r²SCAN+D3(BJ) gives YTeBr (Pmmn, no. 59) (+1% (001) biaxial strain) an average volume per atom of 35.3 Å3/atom.
optB88-vdW gives magnesium niobium oxide (Mg2NbO3) (C2/m, no. 12) an electronic DOS in a window of about ±0.4 eV centered on the Fermi energy of 0.340 states/eV per atom.
PBEsol predicts that HgMoO4 (C2/c) (+2.4% biaxial strain in the (100) plane) has a theoretical bandgap energy of 2.24 eV.
MS0 gives SiC2As4 (Pn-3m, no. 224) a heat of formation of 1.87 eV per atom.
SCAN gives intermetallic NbNi2In (P4/mmm, no. 123) a heat of formation of -0.15 eV per atom.
Measurements on ScVO4 (I41/amd) find a = 6.779, c = 6.132 Å (powder X-ray diffraction) and a density of 3600 kg/m³. r²SCAN predicts that zircon scandium vanadate has a length of lattice vector a of 6.798 Å, a unit-cell parameter c of 6.132 Å, a crystallographic density Dx of 3.748 g cm⁻³, an average nearest-neighbor distance ⟨dNN⟩ of 1.778 Å and an average distance from V to its 4 nearest neighbors of 1.707 Å.
optB88-vdW predicts that scandium lead tin oxide (Sc2PbSnO6) (R3, no. 146) (+2% (0001) biaxial strain) has a theoretical minimum direct energy gap of 2.143 eV.
TM predicts that Mo6GeSi2 (P-62m, no. 189) has a theoretical bandgap energy of 0.00 eV.